With rev-vdW-DF2, we obtain for S2Sb2Te in #166 a volume per atom of 26.9 Å³/atom.
With BEEF-vdW, we obtain for AgMgSrZn in #160 a DOS within ~0.2 eV of EF of 0.576 states/eV per atom and an average Fermi velocity of 6.250 10⁵ m/s.
With r2SCAN+rVV10+SOC, we obtain for a neutral interstitial hydrogen atom (H_i) in HgSe4SiTl2 in #121 (32-atom simulation cell, with respect to the elemental phases) (remark: doubtful: it includes the strain energy of another functional's geometry) a formation energy of 1.13 eV.
With PET-OMat-S (machine-learned potential), we obtain for Al3Cu2Mo in #44 (remark: doubtful: the cell and its end members may not have kept one structure) a ΔH_mix relative to MoAl5 (R32) and MoCu5 (R32) of -156.4 meV/atom.
With LDA, we obtain for the (10-10) face of Ca2Ga6Y in #191 (19.0 Å thick layer) a WF of 4.30 eV.
Calculations on a palladium-on-bismuth substitution (Pd_Bi) (site 2 of 2) in Bi2O4Sr in #12 (1 out of 8) with DSH (remark: doubtful) yield a theoretical maximum bandgap in the neighbourhood of the Fermi energy of 3.061 eV.
With HSE06, we obtain for a neutral missing silicon atom (v_Si) (next to 2 Mo, 5 Si and 3 Ta) in Mo2Si6Ta in #21 (36-atom simulation cell, with respect to the elemental phases) (remark: doubtful: it includes the strain energy of another functional's geometry) a formation energy of 2.13 eV.
With PBEsol, we obtain for the (100) face of GeSbV in #129 (5.4 Å thick layer) a WF of 4.47 eV.
With HSE12, we obtain for the (11-20) face of CGaMo2 in #160 (7.5 Å thick layer) a DOS within ~0.2 eV of EF of 0.397 states/eV per atom.
Calculations on an indium-on-mercury substitution (In_Hg) (site 2 of 4) in Cd3Hg4STe6 in #1 (1 out of 8) with SevenNet-l3i5+D3(BJ) (machine-learned potential) yield a substitution energy E_sub of -0.41 eV.
Calculations on Bi substituting for Si in B20 NiSi in P213 (1 in 16) with HSE06 yield a DOS within ~0.4 eV of EF of 0.228 states/eV per atom.
With optPBE-vdW, we obtain for a platinum-on-nickel substitution (Pt_Ni) in IrNi2 in #139 (1 out of 18) a substitution energy E_sub of -0.01 eV.
Calculations on a neutral interstitial hydrogen atom (H_i) in Ca2I6Pb in #162 (27-atom simulation cell, with respect to the elemental phases) with r2SCAN+rVV10 yield a formation energy of 2.10 eV.
With DD-r2SCANH, we obtain for K substituting for Cs (next to 6 Br) in Cs5AgBr4 in I4/mmm (10% K) a theoretical maximum bandgap in the neighbourhood of the Fermi energy of 3.177 eV and a theoretical HOMO-LUMO energy gap ΔEHL of 3.177 eV.
Calculations on the (010) face of MgRhSi2 in #63 (8.9 Å thick layer) with HSE12s (remark: doubtful: it includes the strain energy of another functional's geometry) yield an E_surf of 1.26 J m⁻².
Calculations on Cl substituting for S (site 1 of 2) in Ge4SSe3 in Pm (1 in 4) with HSE06 yield a theoretical maximum bandgap in the neighbourhood of the Fermi energy of 1.125 eV and a theoretical HOMO-LUMO energy gap ΔEHL of 0.000 eV. Measurements on GeS0.25Se0.75 (alloy, Pnma) find a band gap of 1.27 eV (nanostructure, diffuse reflectance).
Calculations on the (100) face of Au4In in #87 (13.2 Å thick layer) with LDA (remark: doubtful: it includes the strain energy of another functional's geometry) yield an E_surf of 1.12 J m⁻².
Calculations on CuF5Hg in #2 with r2SCAN yield a maximum spin magnetic moment on a single atom of 1.056 μB.
Calculations on Zr2VS4Te2 in Cm with rVV10 yield a ΔEf of -1.14 eV/atom.
Calculations on SSeSn in #216 with r2SCAN yield a volume per atom of 25.5 Å³/atom.
With OFR2, we obtain for a neutral molybdenum-on-tantalum antisite defect (Mo_Ta) in MoNbP3Ta in #8 (36-atom simulation cell, with respect to the elemental phases) (remark: doubtful: it includes the strain energy of another functional's geometry) a formation energy of 0.64 eV.
Calculations on a 2D form of Se5Sn in #12 (thickness 1 layer) with HSE06+D3 yield an average nearest-neighbor distance of 2.648 Å, an out-of-plane distance between the outermost atoms of 3.138 Å, a lattice parameter a of 3.763 Å and a lattice parameter b of 6.431 Å.
Calculations on the (11-20) face of AuInSb2 in #156 (6.4 Å thick layer) with PBEsol yield an EA of 4.64 eV.
Calculations on a neutral missing aluminum atom (v_Al) (site 1 of 3) in Al4SiSr2Zn3 in #115 (periodic cell with 30 atoms) with AM05 yield a DOS within ~0.4 eV of EF of 0.375 states/eV per atom.
With PBEsol, we obtain for Bi2Ir in #12 an incompressibility of 52 GPa.
With r2SCAN+D3(BJ), we obtain for N substituting for S (next to 3 Ti) in TiPtS4 in P-3m1 (1 in 16) a substitution energy E_sub of 1.42 eV.
With rVV10, we obtain for Hf2Te6V in #12 a DOS within ~0.4 eV of EF of 0.521 states/eV per atom, a spin polarization around the Fermi energy of 54.67 % and a maximum spin magnetic moment on a single atom of 1.678 μB.
Calculations on a neutral iodine-on-bromine antisite defect (I_Br) (site 2 of 3) in Br5IZr2 in #38 (32-atom simulation cell, with respect to the elemental phases) with PET-OMat-S+D3(BJ) (machine-learned potential) yield a formation energy of 0.55 eV.
With r2SCAN, we obtain for a neutral missing yttrium atom (v_Y) (site 1 of 2) in InN6Sc3Y2 in #6 (periodic cell with 24 atoms) (remark: doubtful: the moment doesn't fit the electron count, so bands are partly filled on this k-mesh) a theoretical maximum bandgap in the neighbourhood of the Fermi energy of 0.720 eV and a theoretical HOMO-LUMO energy gap ΔEHL of 0.000 eV.
Calculations on Sn substituting for As in Cd3AsI3 in Pm (1 in 4) with r2SCAN yield a lattice parameter a of 7.598 Å, a lattice parameter b of 4.468 Å, a length of lattice vector c of 8.026 Å, an average distance from the dopant site to its 4 nearest neighbors of 2.743 Å and a relative variation of the volume per atom of 2.170 %.
With r2SCAN+rVV10, we obtain for Na substituting for In in corundum-type In2O3 in R-3c (1 in 16) a theoretical maximum bandgap in the neighbourhood of the Fermi energy of 1.681 eV and a theoretical HOMO-LUMO energy gap ΔEHL of 0.101 eV. Experiment gives undoped In2O3 (corundum (α), R-3c) an optical gap of 3.7 eV.
Calculations on a gold-on-platinum substitution (Au_Pt) in Ag2Cu3Pt in #8 (1 out of 9) with BEEF-vdW (remark: doubtful: it includes the strain energy of another functional's geometry) yield a substitution energy E_sub of 0.36 eV.